{"compound": "Pb₂Zr₂Ni₃O₈", "space_group": "I4/mmm", "method": "LDA", "calculated bandgap [eV]": 0.00}
{"compound": "B2 ZrRh", "system": "under 4 GPa pressure", "lab value": "ZrRh (Pm-3m) at ambient pressure: volume 17.24 Å³/atom (diffraction)", "method": "MACE-MPA-0 (machine-learned potential)", "volume [Å³ per atom]": 17.6}
{"compound": "MgCdZnO₃", "space_group": "P3m1", "method": "PBEsol", "volume [Å³ per atom]": 10.7}
{"compound": "IrCrO4", "space_group": "Cmmm", "method": "PBE", "remark": "not the ground state", "net spin moment [Bohr magnetons per atom]": 0.00}
{"compound": "Zr₂TiN₂O", "space_group": "I4/mmm", "method": "r2SCAN", "density of states within about 0.2 eV of the Fermi energy [states/eV per atom]": 0.486}
{"compound": "Ba2PbTi3O9", "space_group": "P4/mmm", "method": "PBEsol", "unit-cell edge length a [Å]": 3.955, "unit-cell edge length c [Å]": 11.85, "ρ [g/cm^3]": 6.894, "⟨dNN⟩ [Å]": 2.134}
{"compound": "chalcopyrite CuInSe2", "space_group": "I-42d", "lab value": "band gap 1.04 eV (chalcopyrite)", "method": "HSE06", "calculated bandgap [eV]": 0.77}
{"compound": "Al₃V₃N₈", "space_group": "P6̄", "system": "strained +1.5% in shear between [11̄00] and [0001]", "method": "LDA", "⟨dNN⟩ [Å]": 1.767, "distance from nitrogen to the closest atom in its first coordination shell [Å]": 1.721, "distance from N to its farthest first-shell neighbor [Å]": 1.911}
{"compound": "InGaAl₂S₆", "space_group": "R3", "method": "SCAN", "directionally averaged hole effective mass (harmonic mean) [m₀]": 0.657}
{"compound": "VSiC₂", "space_group": "P3m1", "method": "PBE", "ΔEf [eV atom⁻¹]": -0.01}
{"compound": "YInAlN₃", "space_group": "Imm2", "method": "r2SCAN", "ρ [g/cm^3]": 6.304, "⟨dNN⟩ [Å]": 2.177, "unit-cell edge length a [Å]": 3.189, "b-axis lattice constant [Å]": 4.693, "unit-cell edge length c [Å]": 9.600, "average distance from the Y site to its 6 nearest neighbors [Å]": 2.355}
{"compound": "CdGeP₂ chalcopyrite", "system": "-1.5% axial strain in the [100] direction", "lab value": "unstrained CdGeP2 (I-42d): volume 22.15 Å³/atom (diffraction)", "method": "PET-MAD-S 1.6+D3(BJ) (machine-learned potential)", "volume [Å³ per atom]": 22.1}
{"compound": "PbSnSSe", "space_group": "R3m", "system": "+1% biaxial strain in the (0001) plane", "method": "optB88-vdW", "volume [Å³ per atom]": 28.8}
{"compound": "Ca₂CuO₂Cl₂", "space_group": "I4/mmm", "lab value": "volume 15.99 Å³/atom (diffraction)", "method": "PBEsol", "volume [Å³ per atom]": 15.6}
{"compound": "ordered Sn₀.₁₂₅Si₀.₈₇₅C", "space_group": "P3m1", "method": "GFN1-xTB (tight binding)", "volume [Å³ per atom]": 11.5}
{"compound": "Pt₃In₃Sn₂", "space_group": "Pmm2", "method": "revPBE", "remark": "doubtful: it includes the strain energy of another functional's geometry", "ΔEf [eV atom⁻¹]": -0.20}
{"compound": "HfSnS₄", "system": "freestanding sheet", "method": "PBEsol", "remark": "without LO-TO splitting", "highest phonon wavenumber at q = 0 (without LO–TO splitting) [cm-1]": 338}
{"compound": "w-BN", "system": "-1% axial strain in the [112̄0] direction", "lab value": "unstrained BN (cubic, F-43m): electronic permittivity 4.5 (300 K)", "method": "PBE+D3(BJ)", "mean electronic dielectric constant ε∞": 4.597}
{"compound": "HgZnSSe", "space_group": "P3m1", "system": "biaxially strained by +0.8% in the (0001) plane", "method": "HSE06", "calculated smallest valence-to-conduction band gap at the same k-point [eV]": 0.837}
{"compound": "ordered Sc₀.₂₅Al₀.₇₅N", "space_group": "Pm3̄m", "method": "r2SCAN", "calculated bandgap [eV]": 2.58}
{"compound": "LiRu₂Tl", "space_group": "I4/mmm", "method": "PBE", "volume [Å³ per atom]": 15.8}
{"compound": "Ba₂ZrSnSe₆", "space_group": "P4/mmm", "method": "MACE-MPA-0 (machine-learned potential)", "ΔEf [eV atom⁻¹]": -1.21}
{"compound": "ordered Ga₀.₅Al₀.₅Sb", "space_group": "Cm", "method": "PBE", "volume [Å³ per atom]": 30.0}
{"compound": "MgF₂", "space_group": "Imma", "system": "C2/m starting geometry", "lab value": "MgF2 (P42/mnm): band gap 12.0 eV", "method": "AM05", "calculated smallest valence-to-conduction band gap at the same k-point [eV]": 6.744}
{"compound": "WMoAgAl₅", "space_group": "P4/mmm", "system": "biaxially strained by +1.2% in the (100) plane", "method": "optB88-vdW", "density of states within about 0.2 eV of the Fermi energy [states/eV per atom]": 0.201, "total energy per atom referenced to zero strain [meV/atom]": 2.828, "half-trace of the in-plane stress tensor (compression negative) [GPa]": 2.340}
{"compound": "cubic PbHfO₃", "space_group": "Pm3̄m", "lab value": "PbHfO3 (Pbam): volume 13.97 Å³/atom (diffraction)", "method": "CHGNet 0.3.0 (machine-learned potential)", "volume [Å³ per atom]": 14.3}
{"compound": "MgS", "space_group": "P6₃mc", "system": "-1.5% axial strain in the [11̄00] direction", "method": "PBE", "calculated bandgap [eV]": 3.37}
{"compound": "TaW₃S₈", "space_group": "Cm", "system": "biaxially strained by +2% in the (100) plane", "method": "PBE+D3(BJ)", "calculated bandgap [eV]": 0.00}
{"compound": "Ca₂Si₃C", "space_group": "R32", "system": "-1.2% axial strain in the [11̄00] direction", "method": "PBE", "volume [Å³ per atom]": 17.9}
{"compound": "HfVMn", "space_group": "Imma", "method": "MACE-MPA-0 (machine-learned potential)", "Hill-averaged shear modulus GH [GPa]": 65.78, "modulus of elasticity (Hill average) [GPa]": 176.8, "Poisson's ratio from the Hill-averaged bulk and shear moduli": 0.344, "vL (polycrystal) [km/s]": 5.172, "transverse acoustic velocity vT in polycrystalline form [km/s]": 2.521, "Debye temperature ΘD from the average sound velocity [K]": 340.3}
{"compound": "PbCdTe₂", "space_group": "P6̄m2", "method": "LDA", "calculated bandgap [eV]": 0.00}
{"compound": "ordered WS₁.₅Te₀.₅", "space_group": "Imm2", "method": "optB88-vdW", "directionally averaged hole effective mass (harmonic mean) [m₀]": 1.348}